DFT results

HSE06 hybrid DFT run on In4AlAs4Sb (I-4m2), Cd substituting for Al, 1 in 5 finished: calculated maximum bandgap in the neighbourhood of the Fermi energy = 0.481 eV, calculated E_LUMO − E_HOMO = 0.000 eV
r2SCAN+D3(BJ) run on chalcopyrite copper aluminum selenide (I-42d), P dopant on a Cu site (PCu), 1-in-10 replacement finished: calculated maximum bandgap in the neighbourhood of the Fermi energy = 0.952 eV, calculated E_LUMO − E_HOMO = 0.952 eV; vs expt.: undoped CuAlSe2 (I-42d): band gap 2.6 eV
B1WC run on Ga3AlB3N7 (R3m) finished: calculated maximum bandgap in the neighbourhood of the Fermi energy = 3.947 eV, calculated E_LUMO − E_HOMO = 3.947 eV
sX-LDA run on tetragonal germanium(IV) selenide (I-42d), Nb dopant on a Ge site (NbGe), 1-in-10 replacement finished: calculated maximum bandgap in the neighbourhood of the Fermi energy = 1.217 eV, calculated E_LUMO − E_HOMO = 1.217 eV, net spin magnetic moment per cell = 1 μB, maximum local spin moment = 0.795 μB; vs expt.: undoped GeSe2 (P21/c): band gap 2.74 eV (at an unstated temperature)
HSE06 hybrid DFT run on vysotskite (PdS) (P42/m), Fe substituting for Pd (site 2 of 3), 1 in 16 finished: calculated maximum bandgap in the neighbourhood of the Fermi energy = 0.666 eV, calculated E_LUMO − E_HOMO = 0.666 eV, maximum local spin moment = 2.106 μB; vs expt.: PdS (P42/m): band gap 1.6 eV (approximate, n-type)
HSE06 hybrid DFT run on monoclinic lanthanum(III) tungstate (C2/c) finished: calculated maximum bandgap in the neighbourhood of the Fermi energy = 5.374 eV, calculated E_LUMO − E_HOMO = 5.374 eV
HSE06 hybrid DFT run on KSrRhH6 (F-43m), Pt substituting for Rh, 1 in 8 finished: calculated maximum bandgap in the neighbourhood of the Fermi energy = 4.083 eV, calculated E_LUMO − E_HOMO = 0.000 eV
revPBE0 run on wurtz-stannite Li2CdGeO4 finished: calculated maximum bandgap in the neighbourhood of the Fermi energy = 4.946 eV, calculated E_LUMO − E_HOMO = 4.946 eV
HSE06 hybrid DFT run on 4H-zinc(II) sulfide, Rh dopant on a Zn site (RhZn) (site 2 of 2), 1-in-16 replacement finished: calculated maximum bandgap in the neighbourhood of the Fermi energy = 1.652 eV, calculated E_LUMO − E_HOMO = 1.652 eV, net spin magnetic moment per cell = 3 μB, maximum local spin moment = 1.867 μB; vs expt.: undoped ZnS (4H, P63mc): band gap 3.85 eV
r2SCAN meta-GGA run on orthorhombic Ag5SbS4 (Cmc21) finished: calculated maximum bandgap in the neighbourhood of the Fermi energy = 1.012 eV, calculated E_LUMO − E_HOMO = 1.012 eV; vs expt.: band gap 1.6 eV (stephanite)
HSE06 hybrid DFT run on Ti2Ni2AlBi (I-42d), Nb substituting for Ti, 1 in 8 finished: calculated maximum bandgap in the neighbourhood of the Fermi energy = 0.651 eV, calculated E_LUMO − E_HOMO = 0.000 eV
HSE12s run on PdSiS3 (C2/m), Fe substituting for Pd, 1 in 6 finished: calculated maximum bandgap in the neighbourhood of the Fermi energy = 2.196 eV, calculated E_LUMO − E_HOMO = 2.196 eV, net spin magnetic moment per cell = 4 μB, maximum local spin moment = 3.634 μB
DD-RSH-CAM run on tetragonal Ca2SeTe (P4/mmm), neutral Ca vacancy (VCa) (next to 2 Se and 4 Te), cell size N_atoms = 32 finished: calculated maximum bandgap in the neighbourhood of the Fermi energy = 2.381 eV, maximum local spin moment = 0.190 μB
DFT-LDA run on NaNb3O8 (Ibam), Ti substituting for Nb (8-fold site), 1 in 6 finished: calculated maximum bandgap in the neighbourhood of the Fermi energy = 2.313 eV, calculated E_LUMO − E_HOMO = 0.000 eV
CAM-B3LYP run on monoclinic BaSrPtO3 (C2/m), Se dopant on an O site (SeO) (site 2 of 3), 1-in-18 replacement (remark: doubtful: the cell isn't fully relaxed) finished: calculated maximum bandgap in the neighbourhood of the Fermi energy = 4.854 eV, calculated E_LUMO − E_HOMO = 4.854 eV
WC run on orthorhombic BaScAuS3 (Cmcm), Ag dopant on an Au site (AgAu), 1-in-6 replacement finished: calculated maximum bandgap in the neighbourhood of the Fermi energy = 1.294 eV, calculated E_LUMO − E_HOMO = 1.294 eV